- monoclinic Ga2S3 [No. 9]: PBEsol V/N 21.2 Å³ per atom [experiment: volume 21.34 Å³/atom (294 K, diffraction)]
- AlGaBP3 [No. 186]: PBE+D3(BJ) V/N 15.7 Å³ per atom
- TiSiO4 [No. 14]: SevenNet-l3i5 (machine-learned potential) V/N 9.3 Å³ per atom
- monoclinic SnCu2S3, (001) plane strained biaxially by +2.4%: PBE V/N 21.3 Å³ per atom [experiment: unstrained SnCu2S3 (Cc): volume 20.06 Å³/atom (293 K, diffraction)]
- HfMo2VO8 [P-4m2]: PBEsol (remark: doubtful) V/N 11.5 Å³ per atom
- PtCrO2 [No. 12]: PBEsol V/N 10.7 Å³ per atom
- GaAl2BN4 [Pm]: PET-MAD-S 1.6 (machine-learned potential) V/N 9.4 Å³ per atom
- SnSi4Ge11 [Pm], -1% biaxial strain in the (010) plane: r²SCAN V/N 22.4 Å³ per atom
- SnEuN2 [No. 156]: PBE V/N 18.4 Å³ per atom
- Si4C3Ge [No. 38]: r²SCAN V/N 12.6 Å³ per atom
- SnMg [No. 166]: r2SCAN+SOC V/N 23.9 Å³ per atom
- TiSnPb2O6 [No. 123], under 6 GPa pressure: PET-OMAD-S (machine-learned potential) V/N 12.4 Å³ per atom
- Sn3N4 [I-43d]: PET-OMat-S+D3(BJ) (machine-learned potential) V/N 14.8 Å³ per atom
- GaTlSeTe [No. 127]: PBEsol V/N 27.5 Å³ per atom
- ordered Al0.5In0.5Sb [No. 216]: PBE+D3 V/N 32.8 Å³ per atom
- In3Cu [No. 139]: optB88-vdW V/N 22.9 Å³ per atom